{"formula": "AgScSe₂", "sg": "R3m", "xc": "DFT (r2SCAN)", "net magnetization [Bohr magnetons per atom]": 0.00}
{"formula": "3C-SiC", "sg": "F4̄3m", "xc": "a model fitted to full electron-phonon transport (PBEsol, on bands fitted to HSE06's, with spin-orbit coupling)", "remark": "not converged", "optimal orientation-averaged p-type S²σ from a model fitted to full e-ph matrix elements [μW/(cm K²)]": 120}
{"formula": "HfIrSn", "sg": "P6̄2m", "case": "(101̄1) face", "xc": "DFT (r2SCAN)", "surface formation energy [J m⁻²]": 1.47}
{"formula": "orthorhombic YFeO3", "sg": "Pnma", "xc": "r²SCAN+U", "bulk modulus K [GPa]": 194}
{"formula": "Sr₃InAs₃", "sg": "Pnma", "xc": "hybrid DFT (HSE06)", "computed bandgap energy [eV]": 1.15}
{"formula": "Cs₃ReO₅", "sg": "P2₁2₁2₁", "xc": "r²SCAN0", "net magnetization [Bohr magnetons per atom]": 0.00}
{"formula": "β-Si₃N₄", "case": "temperature: 300", "observed": "thermal conductivity = 69 W/(m K) (in the basal plane, 300 K)", "xc": "hybrid DFT (HSE06)", "largest principal value of the lattice thermal conductivity tensor at 300 K (HSE06, phonon BTE) [W m-1 K-1]": 317.00, "mean lattice contribution to the thermal conductivity at 300 K with all elements monoisotopic (Boltzmann equation, HSE06) [W m-1 K-1]": 204.00, "τ_4ph⁻¹/τ_tot⁻¹ for heat-carrying phonons at T = 300 K (HSE06, Boltzmann equation) [%]": 1.8, "κ-weighted median phonon MFP (HSE06, BTE, 300 K) [nm]": 230.7, "κph(300 K) along a from HSE06 Boltzmann transport calculations [W m-1 K-1]": 132.34, "κ_lat along the b axis at 300 K from the phonon Boltzmann equation in HSE06 [W m-1 K-1]": 132.34}
{"formula": "Pb2BiIn3S8", "sg": "C2/m", "xc": "DFT (r2SCAN)", "remark": "without LO-TO splitting", "highest phonon wavenumber at q = 0 (without LO–TO splitting) [cm-1]": 286}
{"formula": "HfTaNi", "sg": "P4/mbm", "case": "(2 1 1) face, no spin", "xc": "DFT (r2SCAN)", "surface formation energy [J m⁻²]": 2.30}
{"formula": "Li₃In₂AlTe₆", "sg": "I4̄2d", "case": "gap: G0W0, wavelength: 248, period: 100, width: 30, height: 150", "xc": "r²SCAN with the gap of G₀W₀@r²SCAN, with independent particles", "film n at 248 nm": 2.81, "film k at 248 nm": 1.23}
{"formula": "cadmoselite (CdSe)", "observed": "formation enthalpy = -136 kJ/mol", "xc": "r²SCAN+rVV10", "E_form [eV per atom]": -0.73}
{"formula": "Re2OsIr", "sg": "P-6m2", "xc": "DFT (r2SCAN)", "density ρ [g/cm3]": 21.88, "E_compound − E_competing phases [meV atom⁻¹]": 63, "cohesive energy of the solid [eV per atom]": 7.74, "DOS(EF) [per eV per atom]": 0.64}
{"formula": "rock-salt GaP", "sg": "Fm3̄m", "observed": "GaP (zinc-blende, F-43m): density = 4.129 g/cm³ (X-ray density from lattice constant); GaP (zincblende, F-43m): cohesive energy = 3.51 eV per atom", "xc": "DFT (r2SCAN)", "density ρ [g/cm3]": 4.99, "E_compound − E_competing phases [meV atom⁻¹]": 496, "cohesive energy of the solid [eV per atom]": 3.14, "DOS(EF) [per eV per atom]": 0.53}
{"formula": "Ni₃Sn", "sg": "Fm3̄m", "xc": "DFT (r2SCAN)", "net magnetization [Bohr magnetons per atom]": 0.00}
{"formula": "PtP₂", "sg": "R3̄m", "xc": "r²SCAN+D4", "net magnetization [Bohr magnetons per atom]": 0.00}
{"formula": "Mg₂Ge₃O₈", "sg": "P6₃mc", "xc": "DFT (r2SCAN)", "E_form [eV per atom]": -2.17}
{"formula": "TaSb3O8", "sg": "P-1", "xc": "r²SCAN+rVV10", "modulus of rigidity (G) [GPa]": 75, "Young modulus [GPa]": 178}
{"formula": "HgIn₂Se₃Br₂", "sg": "C2", "xc": "r²SCAN+rVV10", "density ρ [g/cm3]": 5.62, "E_compound − E_competing phases [meV atom⁻¹]": 60, "cohesive energy of the solid [eV per atom]": 2.78}
{"formula": "TaCrGe", "sg": "P6̄2m", "xc": "DFT (r2SCAN)", "maximum local magnetic moment [Bohr magnetons]": 2.49, "volume magnetization μ0M [T]": 0.59, "modulus of the electron spin polarization P(EF) [%]": 54, "energy by which FM order is favored over the best competing order [meV per magnetic atom]": 30}
{"formula": "L12 FePd3", "sg": "Pm-3m", "observed": "saturation moment per atom = 0.975 μB (Cu3Au type (L1_2))", "xc": "DFT (r2SCAN)", "net magnetization [Bohr magnetons per atom]": 1.11}
{"formula": "ordered Hg₀.₇₅Cd₀.₂₅Te", "sg": "P4̄3m", "case": "(1 0 0) face", "xc": "r²SCAN+rVV10", "surface formation energy [J m⁻²]": 0.23}
{"formula": "Mg₂MnF₆", "sg": "P4₂/mnm", "xc": "r²SCAN+U", "remark": "the magnetic order is undecided", "net magnetization [Bohr magnetons per atom]": 0.56}
{"formula": "La₆Ga₂₄Sb₂₉", "sg": "P3̄m1", "xc": "DFT (r2SCAN)", "E_form [eV per atom]": -0.46}
{"formula": "Ba₈SrO₉", "sg": "I4/mmm", "xc": "hybrid DFT (HSE06)", "computed bandgap energy [eV]": 3.36}